compound; symmetry; system; functional; result; measured
cubic Ag2O; #224; -; HSE06; calculated E_gap 1.24 eV; band gap = 1.2 eV (300 K)
AgGaSi; F-43m; -; r2SCAN; V/N 18.4 Å³/atom; -
CoNi2Al3; #11; -; PBEsol; D(E) averaged from about 0.4 eV below to about 0.4 eV above EF 0.537 states/eV per atom; -
SnSiS2Se2; #5; -; GLLB-SC; calculated E_gap 2.98 eV; -
SrPbSn2Se6; P4/mmm; -; PET-OMat-S (machine-learned potential); ΔHf -0.39 eV per atom; -
YCd3; #225; at 2 GPa; PBEsol; V/N 21.3 Å³/atom; YCd3 (Fm-3m) at ambient pressure: volume = 25.45 Å³/atom (diffraction)
NaAgSe; #129; -; PBEsol; calculated minimum direct band gap 0.165 eV; -
Ge8Se3Te5; #8; +1.5% biaxial strain parallel to (001); r2SCAN; "lattice parameter a 7.801 Å; length of lattice vector b 4.161 Å; cell parameter along the c axis 26.47 Å; ρ 5.634 g/cm^3; average nearest-neighbor distance 2.707 Å; shortest Se–X distance (X in the first shell) 2.578 Å"; -
EuAu4As4P2; #15; -; PBE+U; V/N 21.9 Å³/atom; -
B2NP; Cm; -1.2% uniaxial strain along [001]; PBE+D3; V/N 9.7 Å³/atom; -
CoPtNi2Si4; #6; +1% biaxial strain parallel to (001); r2SCAN; "lattice parameter a 5.238 Å; length of lattice vector b 3.417 Å; cell parameter along the c axis 5.686 Å; ρ 7.891 g/cm^3; average nearest-neighbor distance 2.289 Å; shortest Si–X distance (X in the first shell) 2.225 Å"; -
Nb2O5; #10; -; HSE06@PBE; calculated E_gap 3.56 eV; band gap = 3.1 eV (monoclinic, powder, diffuse reflectance spectroscopy)